compound  symmetry  system  functional  remark  result  measured
AlInB<sub>8</sub>P<sub>6</sub>Sb<sub>4</sub>  Pm, monoclinic  +1% strain applied along the [010] axis  r2SCAN  -  E<sub>strain</sub> 1.004 meV per atom; uniaxial stress (+ tensile, − compressive) 2.012 GPa  -
InGa<sub>6</sub>P<sub>5</sub>As<sub>2</sub>  R3m, rhombohedral  -  vdW-DF-C09  -  conduction-band effective mass 0.09 mₑ  -
Rb<sub>2</sub>MoWCl<sub>12</sub>  R-3m, rhombohedral  (0001) biaxial strain, ε<sub>∥</sub> = +4.5%, ε<sub>⊥</sub> = 0  r2SCAN  -  DOS spin polarization near E<sub>F</sub> 91.07 %; maximum local spin moment 1.182 μ_B  -
Pb<sub>2</sub>ScNbO<sub>6</sub>  C2/m, monoclinic  -  mBJ  -  hole effective mass (harmonic mean over directions) 0.790 mₑ  -
Sc<sub>2</sub>FeAl<sub>4</sub>Si<sub>2</sub>  I4/mmm, tetragonal  -  PBEsol  without LO-TO splitting  ω<sub>max</sub>(Γ) 404 cm-1  -
ScTaN<sub>2</sub>O  Fmmm, orthorhombic  -  HSE06  -  calculated band gap E<sub>g</sub> 1.85 eV  -
PdAuSn<sub>6</sub>  R-3, rhombohedral  -  PBEsol  -  E<sub>form</sub> -0.18 eV atom⁻¹  -
Ni<sub>2</sub>AgCu<sub>5</sub>  C2/m, monoclinic  -  PET-OMat-S (machine-learned potential)  -  shear modulus (VRH average) 51.73 GPa; Hill-averaged Young's modulus 139.0 GPa; ν<sub>H</sub> 0.343; longitudinal wave speed c<sub>L</sub> in a polycrystal 4.858 km s⁻¹; polycrystalline shear wave velocity 2.372 km s⁻¹; Debye temperature (elastic) 344.1 K  -
Zr<sub>3</sub>PtPdNiAl<sub>3</sub>  P-62m, hexagonal  -  r2SCAN  -  mean density of states in a window of roughly ±0.4 eV centred on E<sub>F</sub> 0.426 states/eV per atom; relative energy E<sub>rel</sub> (reference: P-6 ordering) -2.344 meV per atom  -
Mg2PbH6  P-31m  -  PET-MAD-S 1.6 (machine-learned potential)  -  E<sub>form</sub> 0.06 eV atom⁻¹  -
CuAu-ordered Ga<sub>2</sub>PAs  -  under biaxial strain of -1% in the (001) plane  PBEsol  -  V/N 21.1 Å3/atom  -
rock-salt HfN  Fm-3m, cubic  -  r2SCAN  -  V/N 11.6 Å3/atom  volume = 11.53 Å³/atom (diffraction)